Simulation summary

Compound & Symmetry & Case & experimental value & Method & Volume per atom [Å3/atom] \\
\hline
yttrium tin nitride (Y2SnN) & P6_3/mmc & - & - & PBEsol & 20.2 \\
copper niobium antimonide (CuNb2Sb3) & P-4m2 & - & - & PBEsol & 19.3 \\
Co7RhNi2 & P3m1 & - & - & r²SCAN & 11.1 \\
hafnium zirconium niobium antimonide (HfZrNbSb) & I4/mmm & - & - & HSE06 & 20.7 \\
SnPbSi4CGe5 & R3 & - & - & r²SCAN & 21.4 \\
SrP2PtO6 & R-3m & - & - & PBEsol & 12.6 \\
NaBrI6 & R-3m & - & - & PET-OMat-S (machine-learned potential) & 49.0 \\
SnGe3Si10 & R3m & - & - & PBEsol & 21.4 \\
Al7PAs2Sb4 & R3m & - & - & PBEsol & 26.1 \\
ordered K0.6Li0.4NbO3 & P4/mbm & biaxial ε_∥ = +3%, (110) plane & - & PBEsol & 13.3 \\
strontium molybdenum oxide (Sr3MoO6) & P2_1/c & at a pressure of 6 GPa & - & r²SCAN & 14.1 \\
SnMg3Ge5P6 & Cm & - & - & PBEsol & 19.0 \\
hafnium tantalum germanide (HfTaGe) & P4/nmm & - & - & PET-OMat-S (machine-learned potential) & 18.5 \\
AlCuS2 & R-3m & - & AlCuS2 (I-42d): volume = 18.38 Å³/atom (diffraction) & r²SCAN & 18.4 \\
ordered FrNa0.5Li0.5Se & P-4m2 & - & - & PBEsol & 31.6 \\
RaAs2O6 & P-31m & +0.8% uniaxial strain along [1-100] & - & PBEsol & 14.1 \\
scandium copper phosphide (ScCu4P2) & P4_2/mnm & - & - & PBEsol & 13.1 \\
PdS & P63/mmc & - & PdS (P42/m): volume = 17.08 Å³/atom (diffraction) & r²SCAN & 16.3 \\
In4SiO8 & C2/m & at a pressure of 16 GPa & - & PBEsol & 11.3 \\
FeCuPb2O3S & P4/nmm & - & - & MACE-MPA-0 (machine-learned potential) & 16.0 \\
SrBiO3 & C2/m & - & SrBiO3 (P21/c): volume = 15.38 Å³/atom (diffraction) & SevenNet-l3i5 (machine-learned potential) & 16.2 \\
C2Cl2FNS & P2_12_12_1 & - & volume = 20.56 Å³/atom (193 K, diffraction) & rVV10 & 19.3 \\
magnesium niobium oxide (Mg3Nb2O8) & C2/m & uniaxially strained by -1% along [100] & - & PBEsol & 11.7 \\
lutetium yttrium oxide (Lu3YO6) & R-3 & - & - & PBEsol & 14.1 \\